Crystal, Space group, Case, Method, Remark, Result, measured
ScGe2GaTe5, "P3m1, no. 156", -, r2SCAN+rVV10, doubtful: two programs disagree under rev-vdW-DF2, c-axis lattice parameter 16.91 Å, -
Pd3Zn2In, P4/mmm, -3.6% uniaxial strain along [100], DFT-r2SCAN, -, c-axis lattice parameter 9.858 Å; ρ_calc 10.34 g/cm3; average distance from each atom to its closest neighbor 2.671 Å; minimum first-shell coordination distance d_min of Pd 2.633 Å; distance from Pd to its farthest first-shell neighbor 3.146 Å; mean ε_trans 1.723 %, -
Co4PtNi4, "I4/mmm, no. 139", +2.4% uniaxial strain parallel to [100], DFT-r2SCAN, -, c-axis lattice parameter 3.507 Å; ρ_calc 10.86 g/cm3; average distance from each atom to its closest neighbor 2.437 Å; minimum first-shell coordination distance d_min of Ni 2.425 Å; distance from Ni to its farthest first-shell neighbor 2.662 Å; mean ε_trans -0.744 %, -
YAlCO, "R-3m, no. 166", -2.4% uniaxial strain parallel to [11-20], DFT-r2SCAN, -, c-axis lattice parameter 31.18 Å; ρ_calc 4.535 g/cm3; average distance from each atom to its closest neighbor 2.028 Å; minimum first-shell coordination distance d_min of O 1.821 Å; distance from O to its farthest first-shell neighbor 1.821 Å; mean ε_trans 0.544 %, -
Ca3Cu2O4Cl2, "I4/mmm, no. 139", +1% biaxial strain parallel to (100), DFT-r2SCAN, -, c-axis lattice parameter 21.65 Å; ρ_calc 3.946 g/cm3; average distance from each atom to its closest neighbor 2.234 Å; minimum first-shell coordination distance d_min of O 1.914 Å; distance from O to its farthest first-shell neighbor 1.944 Å; strain along the (100) plane normal -0.593 %, "unstrained Ca3Cu2O4Cl2 (I4/mmm): a = 3.861, c = 21.349 Å (powder X-ray diffraction)"
ordered AlP0.5Sb0.5, "I-42d, no. 122", -1.6% uniaxial strain parallel to [100], DFT-HSE06, -, c-axis lattice parameter 11.61 Å; ρ_calc 3.529 g/cm3; average distance from each atom to its closest neighbor 2.451 Å; minimum first-shell coordination distance d_min of P 2.387 Å; distance from P to its farthest first-shell neighbor 2.390 Å; mean ε_trans 0.530 %, -
BaPd2Ga, "R-3m, no. 166", -0.5% biaxial strain parallel to (0001), DFT-r2SCAN, doubtful, c-axis lattice parameter 16.84 Å; minimum first-shell coordination distance d_min of Ba 3.317 Å, -
nickeline (nickel arsenide), -, -1.5% biaxial strain parallel to (10-10), DFT-r2SCAN, -, c-axis lattice parameter 4.933 Å; ρ_calc 7.992 g/cm3; average distance from each atom to its closest neighbor 2.418 Å; minimum first-shell coordination distance d_min of As 2.418 Å; distance from As to its farthest first-shell neighbor 2.424 Å; strain along the (10-10) plane normal 1.699 %, "unstrained NiAs (NiAs type, P63/mmc): a = 3.61, c = 5.03 Å (composition may deviate from nominal); unstrained NiAs (P63/mmc): density = 7.78 g/cm³"
SrMg2Hg2, I4/mmm, +0.8% biaxial strain in the (100) plane, DFT-r2SCAN, -, c-axis lattice parameter 12.90 Å; ρ_calc 6.761 g/cm3; average distance from each atom to its closest neighbor 2.997 Å; minimum first-shell coordination distance d_min of Sr 3.514 Å; distance from Sr to its farthest first-shell neighbor 3.972 Å, -
Ni2PtAl3, P3m1, -1% biaxial strain in the (10-10) plane, DFT-r2SCAN, -, c-axis lattice parameter 11.97 Å; ρ_calc 8.203 g/cm3; average distance from each atom to its closest neighbor 2.453 Å; minimum first-shell coordination distance d_min of Ni 2.400 Å; distance from Ni to its farthest first-shell neighbor 2.786 Å; strain along the (10-10) plane normal 1.046 %, -
Mg3VNi4, "R-3m, no. 166", -2.4% uniaxial strain parallel to [11-20], DFT-r2SCAN, -, c-axis lattice parameter 20.66 Å; ρ_calc 5.707 g/cm3; average distance from each atom to its closest neighbor 2.478 Å; minimum first-shell coordination distance d_min of Ni 2.417 Å; distance from Ni to its farthest first-shell neighbor 3.024 Å; mean ε_trans 0.818 %, -
PtCo3Ni, R3m, +1.5% uniaxial strain along [010], DFT-PBEsol, -, c-axis lattice parameter 30.43 Å; ρ_calc 12.19 g/cm3; average distance from each atom to its closest neighbor 2.458 Å; minimum first-shell coordination distance d_min of Ni 2.432 Å; distance from Ni to its farthest first-shell neighbor 2.648 Å; mean ε_trans -0.421 %, -
C2H9N11O8, "C2/c, no. 15", -, r2SCAN+D3(BJ), doubtful: two programs disagree under rVV10, c-axis lattice parameter 12.66 Å, "a = 11.682, b = 8.145, c = 13.002 Å (single crystal, 85 K, single-crystal X-ray diffraction, on the paper's own axes)"
KSmO2, "R-3m, no. 166", +2.25% uniaxial strain parallel to [11-20], DFT-PBEsol, -, c-axis lattice parameter 18.32 Å; ρ_calc 5.489 g/cm3; average distance from each atom to its closest neighbor 2.444 Å; minimum first-shell coordination distance d_min of K 2.782 Å; distance from K to its farthest first-shell neighbor 2.817 Å; mean ε_trans -0.568 %, "unstrained KSmO2 (α-NaFeO2 type, R-3m): a = 3.55, c = 18.55 Å (X-ray powder diffraction), density = 5.45 g/cm³ (X-ray density)"
Sb3AsSeS2, Cm, -, r2SCAN+rVV10, doubtful: two programs disagree under rev-vdW-DF2, c-axis lattice parameter 6.281 Å, -
C18H10Cl2N2O4, "P21/c, no. 14", pressure: 1.5 GPa, r2SCAN+D3(BJ), doubtful: two programs disagree under rVV10, c-axis lattice parameter 17.49 Å, -
TiRh4Zn2Ge, P4/mmm, -1% biaxial strain in the (001) plane, DFT-r2SCAN, "doubtful: the k-mesh, or the interpolation on it, may be too coarse", c-axis lattice parameter 6.220 Å; minimum first-shell coordination distance d_min of Ti 2.628 Å; distance from Ti to its farthest first-shell neighbor 2.628 Å; strain along the (001) plane normal 1.341 %, -
Ru2NiCuAl2, P4mm, -1% uniaxial strain along [100], DFT-r2SCAN, -, c-axis lattice parameter 17.30 Å; ρ_calc 8.343 g/cm3; average distance from each atom to its closest neighbor 2.523 Å; minimum first-shell coordination distance d_min of Ni 2.463 Å; distance from Ni to its farthest first-shell neighbor 2.972 Å; mean ε_trans 0.383 %, -
ErTi2Ga4, "I4/mmm, no. 139", +1.5% biaxial strain parallel to (001), DFT-PBEsol, doubtful: the cell may not be fully relaxed, c-axis lattice parameter 5.277 Å; minimum first-shell coordination distance d_min of Er 2.897 Å; distance from Er to its farthest first-shell neighbor 2.897 Å; strain along the (001) plane normal -1.663 %, "unstrained ErTi2Ga4 (YbMo2Al4 type, I4/mmm): a = 6.706, c = 5.47 Å (powder diffraction)"
Mo2CoPtAl8, "R3, no. 146", -1.5% biaxial strain parallel to (10-10), DFT-r2SCAN, -, c-axis lattice parameter 25.10 Å; ρ_calc 6.385 g/cm3; average distance from each atom to its closest neighbor 2.567 Å; minimum first-shell coordination distance d_min of Al 2.482 Å; distance from Al to its farthest first-shell neighbor 2.957 Å; strain along the (10-10) plane normal 1.219 %, -
TaPd, P4/nmm, -1% uniaxial strain along [100], DFT-r2SCAN, -, c-axis lattice parameter 6.086 Å; ρ_calc 14.53 g/cm3; average distance from each atom to its closest neighbor 2.697 Å; minimum first-shell coordination distance d_min of Ta 2.697 Å; distance from Ta to its farthest first-shell neighbor 3.313 Å; mean ε_trans 0.433 %, -
diyttrium carbide electride, "R-3m, no. 166", -1.5% biaxial strain parallel to (10-10), DFT-r2SCAN, -, c-axis lattice parameter 18.08 Å; ρ_calc 4.645 g/cm3; average distance from each atom to its closest neighbor 2.469 Å; minimum first-shell coordination distance d_min of C 2.469 Å; distance from C to its farthest first-shell neighbor 2.494 Å; strain along the (10-10) plane normal 0.690 %, "unstrained Y2C (R-3m): a = 3.616, c = 17.965 Å"
TiAl3-type Pd3In, I4/mmm, -3% uniaxial strain along [100], DFT-r2SCAN, -, c-axis lattice parameter 7.701 Å; ρ_calc 11.28 g/cm3; average distance from each atom to its closest neighbor 2.773 Å; minimum first-shell coordination distance d_min of Pd 2.770 Å; distance from Pd to its farthest first-shell neighbor 2.882 Å; mean ε_trans 1.271 %, "unstrained Pd3In (I4/mmm): a = 4.1, c = 7.476 Å"
HfSn3S6Se2, P3m1, -3% biaxial strain in the (10-10) plane, HSE06+D3, -, c-axis lattice parameter 23.99 Å; ρ_calc 5.335 g/cm3; average distance from each atom to its closest neighbor 2.560 Å; minimum first-shell coordination distance d_min of Hf 2.526 Å; distance from Hf to its farthest first-shell neighbor 2.556 Å; strain along the (10-10) plane normal 0.878 %, -
Mg4ZnGa, "P4/mmm, no. 123", +1.5% uniaxial strain parallel to [100], DFT-r2SCAN, -, c-axis lattice parameter 10.94 Å; ρ_calc 3.286 g/cm3; average distance from each atom to its closest neighbor 2.850 Å; minimum first-shell coordination distance d_min of Zn 2.835 Å; distance from Zn to its farthest first-shell neighbor 2.835 Å; mean ε_trans -0.460 %, -
Sr2AgAuBi2, "P-4m2, no. 115", -2% uniaxial strain parallel to [100], DFT-r2SCAN, -, c-axis lattice parameter 7.186 Å; ρ_calc 8.214 g/cm3; average distance from each atom to its closest neighbor 3.051 Å; minimum first-shell coordination distance d_min of Sr 3.063 Å; distance from Sr to its farthest first-shell neighbor 3.117 Å; mean ε_trans 0.701 %, -
WReSeTe3, P3m1, -, rev-vdW-DF2, doubtful, c-axis lattice parameter 27.43 Å, -
SrAg2S2, "I41/amd, no. 141", +0.75% uniaxial strain parallel to [100], DFT-HSE06, -, c-axis lattice parameter 12.79 Å; ρ_calc 4.999 g/cm3; average distance from each atom to its closest neighbor 2.502 Å; minimum first-shell coordination distance d_min of S 2.382 Å; distance from S to its farthest first-shell neighbor 2.385 Å; mean ε_trans -0.138 %, -
Ge5SnS5Se, P3m1, -3% biaxial strain in the (10-10) plane, DFT-PBEsol, -, c-axis lattice parameter 18.75 Å, -
IrPdNi4Ge4Si2, "I4mm, no. 107", +0.8% biaxial strain parallel to (100), DFT-r2SCAN, -, c-axis lattice parameter 11.54 Å; ρ_calc 8.768 g/cm3; average distance from each atom to its closest neighbor 2.374 Å; minimum first-shell coordination distance d_min of Si 2.307 Å; distance from Si to its farthest first-shell neighbor 2.718 Å; strain along the (100) plane normal -0.836 %, -
Pd2Co3Pt2Ni, "I-4m2, no. 119", +0.75% biaxial strain parallel to (100), DFT-r2SCAN, -, c-axis lattice parameter 14.69 Å; ρ_calc 13.17 g/cm3; average distance from each atom to its closest neighbor 2.618 Å; minimum first-shell coordination distance d_min of Ni 2.618 Å; distance from Ni to its farthest first-shell neighbor 2.683 Å; strain along the (100) plane normal -1.541 %, -
C2H3P, "Cmc21, no. 36", pressure: 4.5 GPa, HSE06+D3, doubtful: two programs disagree under rVV10, c-axis lattice parameter 8.884 Å, -